First-principles data

When SrPd7 (Fm-3m) is calculated with HSE12, the bulk modulus is 123 GPa.
We ran PET-OMAD-S (machine-learned potential) on AuBaSi (Pmma) and found that its bulk modulus is 56 GPa.
We ran HSE06 on V$_{3}$NbTa$_{2}$ (R$\bar{3}$m) and found that its bulk modulus is 216 GPa.
We ran rVV10 on Mo$_{2}$TiWTe$_{8}$ (Pmm2) and found that its bulk modulus is 39 GPa.
When niobium trialuminide (R$\bar{3}$m) is calculated with PBEsol, the bulk modulus is 130 GPa.
We ran PBEsol on BaMg2O3 (Immm) and found that its bulk modulus is 115 GPa.
When Ta2W2Mo (I4mm) is calculated with PBEsol, the bulk modulus is 269 GPa.
When Pd$_{2}$Pt$_{3}$ (P$\bar{3}$m1) is calculated with PBEsol, the bulk modulus is 255 GPa.
We ran PBEsol on PbSnCd$_{2}$Ge$_{2}$P$_{2}$As$_{2}$ (P1) and found that its bulk modulus is 55 GPa.
We ran PBEsol on WV3Si3Ge (Pm) and found that its bulk modulus is 189 GPa.
We ran r²SCAN on scheelite-type lutetium orthovanadate and found that its bulk modulus is 165 GPa. In experiments on LuVO4 (I41/amd), the bulk modulus is 147 GPa (powder, high-pressure X-ray diffraction in methanol-ethanol).
We ran PBEsol on Ti6RuTe2 (P-62m) and found that its bulk modulus is 136 GPa.
When MgCuAgSiTe$_{4}$ (I$\bar{4}$) is calculated with PET-OMat-S (machine-learned potential), the bulk modulus is 43 GPa.
We ran HSE06 on Pd$_{2}$HfSr (P4/mmm) and found that its bulk modulus is 77 GPa.
We ran MACE-MPA-0 (machine-learned potential) on CaSb2ZrO6 (R3) and found that its bulk modulus is 47 GPa.
When Pb$_{3}$Si$_{11}$ (I$\bar{4}$m2) is calculated with PBEsol, the bulk modulus is 71 GPa.